Simulation summary

crystal	symmetry	theory	shear modulus [GPa]	Young's modulus E [GPa]	measured
LaAlSi	I41md	r²SCAN	59	144	-
Gd2Pd2In	P4/mbm	r²SCAN	36	94	-
spinel ZnFe2O4	Fd-3m	r²SCAN	71	188	shear modulus = 62.5 GPa (single crystal, Hill average of ultrasonic elastic constants of Watanabe et al.)
Tl4HgTe2Se	Iba2	r2SCAN+rVV10	10	26	-
Co9Ga8Ge2	R-3m	r²SCAN	88	227	-
KInO2	R-3m	r²SCAN	54	139	-
Re4OsAl3	P4/mmm	r²SCAN	144.2	366	-
Cs2CdTiTe4	I-42m	r²SCAN	10	25	-